First-principles data

| compound | symmetry | experimental value | theory | volume [Å^3/atom] |
|---|---|---|---|---|
| Na4P2S6 | C2/m | - | r2SCAN+rVV10 | 22.1 |
| ZrGeTe4 | Cmc2_1, No. 36 | volume = 29.04 Å³/atom (150 K, diffraction) | PBE | 32.2 |
| IrTeBr | Pnma | - | optB86b-vdW | 24.6 |
| AgHgAuS2 | P2_1, No. 4 | - | r2SCAN | 22.0 |
| LiCaNiF6 | C2/c | - | r2SCAN | 11.9 |
| vacancy-ordered double perovskite Rb2PtBr6 | Fm-3m | - | PBE | 34.5 |
| YNi4Cd | F-43m | - | r2SCAN | 14.1 |
| NbNiSi | Pnma, No. 62 | - | r2SCAN | 13.4 |
| Tl2GaTe3O12 | R-3m, No. 166 | - | r2SCAN | 14.3 |
| URhPtGaSi | P4/nmm | - | r2SCAN | 17.6 |
| Se6Br2 | C2, No. 5 | - | r2SCAN+rVV10 | 30.4 |
| Mn2VO6 | P-1 | - | r2SCAN+U | 11.8 |
| K2TiOS2 | Cc, No. 9 | - | PBE | 23.4 |
| Sr2GeAs2 | P2_1/c, No. 14 | - | r2SCAN+rVV10 | 27.4 |
| CaScMoO4 | Imma, No. 74 | - | HSE06 | 13.3 |
| lanthanum chromate(V) | P6_222, No. 180 | - | r2SCAN+U | 17.5 |